| Formula | Symmetry | Functional | Remark | Result | measured |
|---|---|---|---|---|---|
| Hg3ZnSe4 | I-42m | PET-OMat-S (machine-learned potential) | - | elastic stiffness c44 24.44 GPa; Poisson's ratio (Hill) 0.333; longitudinal sound velocity vl (polycrystalline) 3.080 km/s; transverse sound velocity vt of the polycrystalline aggregate 1.542 km/s; Debye temperature from elastic constants 167.9 K | - |
| Rh3BSn | P4/mbm | SevenNet-0 (machine-learned potential) | - | elastic stiffness c44 24.54 GPa; Poisson's ratio (Hill) 0.405; longitudinal sound velocity vl (polycrystalline) 4.625 km/s; transverse sound velocity vt of the polycrystalline aggregate 1.850 km/s; Debye temperature from elastic constants 257.5 K | - |
| PdCu3Ga3 intermetallic | P6_3/m, no. 176 | PET-OMAD-S (machine-learned potential) | - | elastic stiffness c44 45.51 GPa; Poisson's ratio (Hill) 0.365; longitudinal sound velocity vl (polycrystalline) 4.247 km/s; transverse sound velocity vt of the polycrystalline aggregate 1.958 km/s; Debye temperature from elastic constants 277.3 K | - |
| ScAuAg intermetallic | P4/mmm, no. 123 | SevenNet-0 (machine-learned potential) | - | elastic stiffness c44 30.28 GPa; Poisson's ratio (Hill) 0.386 | - |
| K2NiCl5 (potassium nickel chloride) | I4mm, no. 107 | DFT-r2SCAN | - | elastic stiffness c44 5.21 GPa; largest on-site spin moment 0.856 Bohr magnetons; Poisson's ratio (Hill) 0.335; longitudinal sound velocity vl (polycrystalline) 3.203 km/s; transverse sound velocity vt of the polycrystalline aggregate 1.595 km/s; Debye temperature from elastic constants 176.9 K | - |
| Pt7Cu2 intermetallic | P-31m, no. 162 | PET-OMAD-S (machine-learned potential) | - | elastic stiffness c44 50.86 GPa; Poisson's ratio (Hill) 0.364; longitudinal sound velocity vl (polycrystalline) 4.191 km/s; transverse sound velocity vt of the polycrystalline aggregate 1.936 km/s; Debye temperature from elastic constants 267.4 K | - |
| V3CoNi2 | P4/mmm | PET-OMat-S (machine-learned potential) | - | elastic stiffness c44 119.4 GPa; Poisson's ratio (Hill) 0.322; longitudinal sound velocity vl (polycrystalline) 6.308 km/s; transverse sound velocity vt of the polycrystalline aggregate 3.233 km/s; Debye temperature from elastic constants 473.6 K | - |
| TiNbAlN (titanium niobium aluminum nitride) | P-6m2, no. 187 | SevenNet-l3i5 (machine-learned potential) | - | elastic stiffness c44 74.06 GPa; Poisson's ratio (Hill) 0.314; longitudinal sound velocity vl (polycrystalline) 7.122 km/s; transverse sound velocity vt of the polycrystalline aggregate 3.707 km/s; Debye temperature from elastic constants 513.0 K | - |
| CdSnSb2 | I-42d | DFT-PBEsol | - | elastic stiffness c44 24.47 GPa; Poisson's ratio (Hill) 0.312; longitudinal sound velocity vl (polycrystalline) 3.429 km/s; transverse sound velocity vt of the polycrystalline aggregate 1.791 km/s; Debye temperature from elastic constants 183.7 K | - |
| Sb2Si3S9 | P6_3/m, no. 176 | PET-MAD-S 1.6 (machine-learned potential) | - | elastic stiffness c44 10.46 GPa; highest Γ-point phonon frequency of the simulation cell 561.5 1/cm; Poisson's ratio (Hill) 0.212; longitudinal sound velocity vl (polycrystalline) 3.604 km/s; transverse sound velocity vt of the polycrystalline aggregate 2.179 km/s; Debye temperature from elastic constants 239.2 K | - |
| Na2Fe2OSe2 | I4/mmm, no. 139 | PET-OMat-S (machine-learned potential) | - | elastic stiffness c44 20.81 GPa; Poisson's ratio (Hill) 0.270; longitudinal sound velocity vl (polycrystalline) 4.519 km/s; transverse sound velocity vt of the polycrystalline aggregate 2.538 km/s; Debye temperature from elastic constants 317.6 K | Debye temperature 277 K (polycrystal, calorimetric, T^3 term of low-temperature heat capacity) |
| Sr2TeH2 | I4/mmm, no. 139 | PET-OMAD-S+D3(BJ) (machine-learned potential) | - | elastic stiffness c44 29.03 GPa; Poisson's ratio (Hill) 0.123; longitudinal sound velocity vl (polycrystalline) 4.363 km/s; transverse sound velocity vt of the polycrystalline aggregate 2.861 km/s; Debye temperature from elastic constants 340.9 K | - |
| SnGe4Se4Te | R3m, no. 160 | PET-MAD-S 1.6 (machine-learned potential) | - | elastic stiffness c44 30.88 GPa; Poisson's ratio (Hill) 0.212; longitudinal sound velocity vl (polycrystalline) 3.184 km/s; transverse sound velocity vt of the polycrystalline aggregate 1.925 km/s; Debye temperature from elastic constants 215.0 K | - |
| MgBiO3 (magnesium bismuth oxide) | R3, no. 146 | MACE-MPA-0 (machine-learned potential) | - | elastic stiffness c44 51.99 GPa; Poisson's ratio (Hill) 0.299 | - |
| Sc2PBi | P6_3/mmc, no. 194 | PET-OMat-S (machine-learned potential) | - | elastic stiffness c44 50.53 GPa; Poisson's ratio (Hill) 0.317 | - |
| Hf6MoAl intermetallic | I4/mmm, no. 139 | MACE-MPA-0 (machine-learned potential) | - | elastic stiffness c44 73.50 GPa; Poisson's ratio (Hill) 0.341; longitudinal sound velocity vl (polycrystalline) 3.900 km/s; transverse sound velocity vt of the polycrystalline aggregate 1.916 km/s; Debye temperature from elastic constants 234.9 K | - |
| K2LaO6I | Fm-3m | DFT-PBEsol | - | elastic stiffness c44 38.90 GPa; Poisson's ratio (Hill) 0.285 | - |
| MgZrPdAg intermetallic | F-43m, no. 216 | DFT-PBEsol | - | elastic stiffness c44 45.99 GPa; Poisson's ratio (Hill) 0.368; longitudinal sound velocity vl (polycrystalline) 4.612 km/s; transverse sound velocity vt of the polycrystalline aggregate 2.106 km/s; Debye temperature from elastic constants 271.0 K | - |
| In2GaPSb2 | I-4m2 | DFT-PBEsol | - | elastic stiffness c44 33.68 GPa; Poisson's ratio (Hill) 0.284; empirically estimated Vickers hardness 3.956 GPa; longitudinal sound velocity vl (polycrystalline) 4.011 km/s; transverse sound velocity vt of the polycrystalline aggregate 2.201 km/s; Debye temperature from elastic constants 236.8 K | - |
| SnGeSi4 | P3m1, no. 156 | GFN1-xTB (tight binding) | - | elastic stiffness c44 29.17 GPa; Poisson's ratio (Hill) 0.301; empirically estimated Vickers hardness 5.076 GPa | - |
| Ta2WN3 | P-6m2 | PET-OMat-S (machine-learned potential) | - | elastic stiffness c44 162.5 GPa; Poisson's ratio (Hill) 0.261; longitudinal sound velocity vl (polycrystalline) 6.328 km/s; transverse sound velocity vt of the polycrystalline aggregate 3.597 km/s; Debye temperature from elastic constants 538.9 K | - |
| ordered Cd0.8Zn0.2Se | R3m, no. 160 | Stillinger-Weber (force field) | - | elastic stiffness c44 26.23 GPa; Poisson's ratio (Hill) 0.271; longitudinal sound velocity vl (polycrystalline) 4.123 km/s; transverse sound velocity vt of the polycrystalline aggregate 2.311 km/s; Debye temperature from elastic constants 256.6 K | - |
| Mg3Ge2 | P43212 | MACE-MPA-0 (machine-learned potential) | doubtful: it relaxed to a cell whose proportions differ from the given one's by over 8% | elastic stiffness c44 18.75 GPa; Poisson's ratio (Hill) 0.409 | - |
| Nb3Se12I | P4/mnc, no. 128 | DFT-PBEsol | - | elastic stiffness c44 0.55 GPa; Poisson's ratio (Hill) 0.353 | - |